crystal, symmetry, system, functional, remark, average volume per atom [A^3/atom], expt.
Ba2AgSbO6, "I4/m, tetragonal", +1.2% uniaxial deformation along [001], SevenNet-0+D3(BJ) (machine-learned potential), -, 15, -
TiCo, "Pm-3m, cubic", -2.4% uniaxial deformation along [111], WC, -, 13, -
HfTe5, Cmcm, -, r2SCAN+rVV10, -, 34, volume = 32.95 Å³/atom (diffraction)
Pb3Zn2S2Te3, "Imm2, orthorhombic", -, PBEsol, -, 33, -
Sn2SiSSe5, "P3m1, trigonal", -, LDA, -, 23, -
VAu2, Immm, -, PBEsol, not the ground state, 16, VAu2 (Cmcm): volume = 15.93 Å³/atom (diffraction)
Ni9GeSb2, "P4/mmm, tetragonal", -3% uniaxial deformation along [001], PET-OMat-S (machine-learned potential), -, 12, -
Fe3Ni2, P4/mmm, +1.6% uniaxial strain along [100], PBEsol, -, 11, -